DFT results

| Formula | Space group | System | Theory | Result | measured |
|---|---|---|---|---|---|
| Pd3Fe | C2/m | - | EAM (force field) | atomic volume 14.0 Å³ per atom | - |
| BaPbTi2O6 | P4/mmm | - | r2SCAN | density ρ 7.144 g cm⁻³; mean distance to the closest neighbouring atom 2.138 angstrom; cell parameter a 3.967 angstrom; c-axis length 7.921 angstrom; average distance from the Ti site to its 6 nearest neighbors 1.982 angstrom | - |
| NiAs-type chromium monoantimonide | - | non-spin-polarized | PBEsol | atomic volume 18.0 Å³ per atom | CrSb (P63/mmc): volume = 19.88 Å³/atom (diffraction) |
| La2PbSnO6 | #148 | - | LDA | calculated minimum direct band gap 2.644 eV | - |
| Ni3Zn3Sn2 | Pmm2 | +1% uniaxial strain along [001] | PBE | cell parameter a 4.304 angstrom; cell length b 5.701 angstrom; c-axis length 4.948 angstrom; density ρ 8.336 g cm⁻³; mean distance to the closest neighbouring atom 2.563 angstrom; d_min(Ni–first shell) 2.487 angstrom | - |
| Mg2ZrTiO6 | #123 | - | PBEsol | average electron effective mass 0.27 m₀ | - |
| zinc gallium sulfide (ZnGa2S4) | #40 | - | PBE+D4 | configurational energy (I-4 ordering taken as zero) 18.21 meV per atom | - |
| MgCdZn2O4 | #38 | ε_[010] = -0.75%, uniaxial | PBE+D4 | directional harmonic mean hole mass ⟨1/mh*⟩⁻¹ 0.530 m₀; strain energy 0.224 meV per atom; uniaxial stress (tension positive) -0.676 GPa | - |
| Mo4N3 | #139 | under 4 GPa pressure | SCAN | electronic density of states near the Fermi level (within about 0.2 eV) 0.886 states/eV per atom | - |
| Pb2ZrTiO6 | P4mm | - | PBE | calculated VBM–CBM gap 2.40 eV | - |
| ordered Ge0.5Si0.5C | #187 | under 2 GPa pressure | PBE+D3(BJ) | change in cell volume -4.889 % | - |
| TaNbNi6 | P4/mmm | - | PBE | calculated VBM–CBM gap 0.00 eV | - |
| Be2Ge | Fm-3m | +1.5% biaxial strain in the (110) plane | PBEsol | density ρ 3.880 g cm⁻³; mean distance to the closest neighbouring atom 2.319 angstrom; d_min(Be–first shell) 2.319 angstrom; d_max from Be to its first coordination shell 2.335 angstrom; out-of-plane strain ε⊥ for the (110) orientation -0.715 % | - |
| Hf3GeO8 | #10 | under 3 GPa pressure | LAK | average electron effective mass 0.58 m₀ | - |
| tantalum digermanide (TaGe2) | #180 | - | PBEsol | cell parameter a 4.944 angstrom; c-axis length 6.738 angstrom; density ρ 11.39 g cm⁻³; mean distance to the closest neighbouring atom 2.655 angstrom; d_min(Ta–first shell) 2.667 angstrom; d_max from Ta to its first coordination shell 2.876 angstrom | a = 4.958, c = 6.751 Å (CrSi2 type), density = 11.392 g/cm³ (CrSi2 type, X-ray density) |
| ordered Hf0.5Zr0.5S2 | #59 | - | PBE | average electron effective mass 0.53 m₀ | - |